Q: What does r²SCAN+U give for monoclinic yttrium nickel manganite (P21/c, monoclinic)?
A: The lowest optical phonon frequency at Γ is 109 cm-1.

Task: estimate the DFT (PBEsol) result for cubic Zr3HgO (Pm-3m, cubic).
Answer: computed band gap E_g 0.00 eV

Q: What does r2SCAN meta-GGA give for VCoSi (Pnma)?
A: The shear modulus is 122 GPa and the Young's modulus E is 302 GPa.

Q: What does G0W0 from r²SCAN give for tetragonal SrPtSn3 (I4mm, tetragonal)?
A: The G0W0 electron lifetime at 2 eV is 14.9 fs, the inelastic mean free path (IMFP) of 2 eV electrons from G₀W₀ is 8.7 nm, the inelastic mean free path (IMFP) of 5 eV electrons from G₀W₀ is 1.4 nm, the inelastic lifetime τ of 2 eV holes in the G0W0 approximation is 10.7 fs and the inelastic scattering length of holes at 2 eV in the G0W0 approximation is 6.3 nm.

Task: estimate the HSE06 hybrid DFT result for R-phase bismuth iron oxide (temperature: 300) (remark: without scattering by spins).
Answer: BTE-calculated κ_latt in the direction of easiest heat flow at 300 K (DFT-HSE06) 3.52 W m-1 K-1, isotropic average of κ_l at 300 K in the absence of isotopic disorder (HSE06 Boltzmann transport calculation) 3.41 W m-1 K-1, 300 K lattice thermal conductivity (LTC) along a from the Peierls–Boltzmann equation using HSE06 3.52 W m-1 K-1, lattice thermal conductivity along the b axis at 300 K from the Boltzmann transport equation with HSE06 3.52 W m-1 K-1 and BTE-predicted c-direction phonon thermal conductivity κ_ph at 300 K in HSE06 3.17 W m-1 K-1
As measured, it has a thermal conductivity of 2.17 W/(m K) (295 K, optothermal Raman thermometry).

Task: estimate the r²SCAN+U result for a (11-20) slab of 4H-BaSrMn2O6.
Answer: surface energy σ 1.20 J/m^2

Task: estimate the vdW-DF3-opt2 result for orthorhombic TiTe5 (Cmcm, orthorhombic).
Answer: computed band gap E_g 0.00 eV

Task: estimate the r2SCAN meta-GGA result for Y3Mg2Cu3 (Cmcm).
Answer: compression modulus 62 GPa

Q: What does r²SCAN+rVV10 give for tetragonal SrFe2P2 (I4/mmm, tetragonal)?
A: The largest atom-resolved magnetic moment is 2.40 Bohr magnetons, the magnetic polarization J is 0.00 T, the absolute DOS spin polarization at E_F is 0.00 % and the E(lowest non-FM order) − E(FM) is -153 meV per magnetic atom.

Q: What does r2SCAN meta-GGA give for hexagonal La5Ge3 (P63/mcm, hexagonal)?
A: The spectral bandwidth of optical hyperbolicity is 0.00 eV, the chroma √(a*² + b*²) is 1, the CIE 1976 lightness (L*) is 74, the redness (a*) is 0.00, the CIE 1976 colour parameter b* is -1 and the minimum plasma energy over polarizations is 1.66 eV.

Task: estimate the r²SCAN+rVV10 result for monoclinic Cu2CdSnTe2Se2 (C2, monoclinic) (temperature: 300, grain: 20).
Answer: max. principal κ_L (300 K, BTE, r2SCAN) 4.25 W m-1 K-1, isotropic average of the lattice thermal conductivity tensor at 300 K without isotopic disorder (phonon Boltzmann equation, r2SCAN meta-GGA) 3.99 W m-1 K-1, four-phonon contribution to the total scattering rate of heat-carrying phonons at 300 K (BTE, r2SCAN) 17.6 %, κ-weighted median phonon MFP (r2SCAN, BTE, 300 K) 112.4 nm, κ_L along a at 300 K (BTE, r2SCAN) 3.72 W m-1 K-1 and lattice thermal conductivity along the b axis at 300 K (BTE, r2SCAN) 4.03 W m-1 K-1

Q: What does r2SCAN meta-GGA give for LiLaTe2 (R-3m)?
A: The average volume per atom is 32.1 Å^3/atom.

Q: What does r2SCAN meta-GGA give for RuRhGa2 (Fm-3m)?
A: The compression modulus is 222 GPa.

Task: estimate the r2SCAN meta-GGA result for a (201) slab of orthorhombic Sc4Sb3Te (Cmmm, orthorhombic).
Answer: surface energy σ 0.52 J/m^2

Q: What does r2SCAN meta-GGA give for a (110) slab of cubic BaZn (Pm-3m, cubic)?
A: The vacuum work function is 2.47 eV.

Q: What does QSGW give for rhombohedral CdAlSbTe (R3m, rhombohedral)?
A: The computed band gap E_g is 2.14 eV.

Task: estimate the HSE06 hybrid DFT result for rhombohedral Cd2SeS (R3m, rhombohedral).
Answer: computed band gap E_g 1.62 eV

Q: What does r²SCAN+rVV10 give for orthorhombic YZr2Sn (Cmcm, orthorhombic)?
A: The average volume per atom is 25.5 Å^3/atom.

Task: estimate the r2SCAN meta-GGA result for tetragonal Tl2MgSnS4 (I-42m, tetragonal).
Answer: average volume per atom 25.7 Å^3/atom

Task: estimate the r2SCAN meta-GGA result for tetragonal ZrNi4P2 (P42/mnm, tetragonal).
Answer: lowest principal value of ρ_e-ph at 300 K from r2SCAN with any correction for spin-orbit interaction 36.87 μΩ cm

Task: estimate the r2SCAN meta-GGA result for the (010) surface of Na2Te2O7 (Imma).
Answer: surface energy σ 0.94 J/m^2

Task: estimate the r2SCAN meta-GGA result for monoclinic Mg3ZnO4 (Cm, monoclinic).
Answer: κ_L along a at 300 K (BTE, r2SCAN) 31.83 W m-1 K-1, lattice thermal conductivity along the b axis at 300 K (BTE, r2SCAN) 41.41 W m-1 K-1, lattice contribution to the c-axis thermal conductivity at 300 K from Boltzmann transport theory at the r2SCAN level 30.68 W m-1 K-1, κ-weighted median phonon MFP (r2SCAN, BTE, 300 K) 66.3 nm, isotropic average of the lattice thermal conductivity tensor at 300 K without isotopic disorder (phonon Boltzmann equation, r2SCAN meta-GGA) 37.06 W m-1 K-1 and four-phonon contribution to the total scattering rate of heat-carrying phonons at 300 K (BTE, r2SCAN) 4.7 %

Q: What does r2SCAN meta-GGA give for Ti4BN2 (Cmcm)?
A: The theoretical density is 4.98 g cm⁻³, the E_compound − E_competing phases is 26 meV atom⁻¹, the E_coh is 6.37 eV atom⁻¹ and the N(E_F) is 0.36 per eV per atom.

Q: What does linear response in r²SCAN give for orthorhombic molybdenum boron carbide (Cmcm, orthorhombic)?
A: The r2SCAN electron-phonon coupling strength is 0.98.